{"compound": "ilmenite-type calcium stannate", "system": "-2% (0001) biaxial strain", "method": "rigid-ion Morse (force field)", "average volume per atom [Å³ per atom]": 13.1, "measured": "unstrained CaSnO3 (R-3): volume 13.29 Å³/atom (diffraction)"}
{"compound": "indium selenoiodide (InSeI)", "space_group": "C2/m, #12", "method": "HSE06+D3", "average volume per atom [Å³ per atom]": 36.7, "measured": "InSeI (I41/a): volume 36.45 Å³/atom (diffraction)"}
{"compound": "TlAlPAs", "space_group": "R3m, #160", "method": "PBEsol", "average volume per atom [Å³ per atom]": 24.9}
{"compound": "Ba3Al2Zn", "space_group": "P4/mmm", "method": "HSE06", "average volume per atom [Å³ per atom]": 35.6}
{"compound": "NaH4WNS4", "space_group": "I-4, #82", "method": "rVV10", "average volume per atom [Å³ per atom]": 18.4}
{"compound": "Sc3CoAl3Sn2", "space_group": "P-62m, #189", "method": "MACE-MPA-0 (machine-learned potential)", "average volume per atom [Å³ per atom]": 19.1}
{"compound": "Hg3SSe2", "space_group": "P3m1", "system": "-2.4% uniaxial strain along [11-20]", "method": "r2SCAN", "average volume per atom [Å³ per atom]": 28.2}
{"compound": "Sn2PbSi5", "space_group": "Cm, #8", "method": "PET-MAD-S 1.6 (machine-learned potential)", "average volume per atom [Å³ per atom]": 25.8}
{"compound": "Zn2Cd2SeTe3", "space_group": "Amm2, #38", "method": "LDA", "average volume per atom [Å³ per atom]": 28.9}
{"compound": "V2In2N", "space_group": "R-3m, #166", "method": "r2SCAN", "average volume per atom [Å³ per atom]": 15.7}
{"compound": "aluminum nitride (AlN)", "space_group": "F-43m, #216", "system": "under 16 GPa", "method": "MEAM (force field)", "average volume per atom [Å³ per atom]": 9.8, "measured": "AlN (P63mc) at ambient pressure: volume 10.43 Å³/atom (diffraction)"}
{"compound": "Ba2Zn2SiAl", "space_group": "P-6m2", "method": "PBEsol+D3", "average volume per atom [Å³ per atom]": 26.7}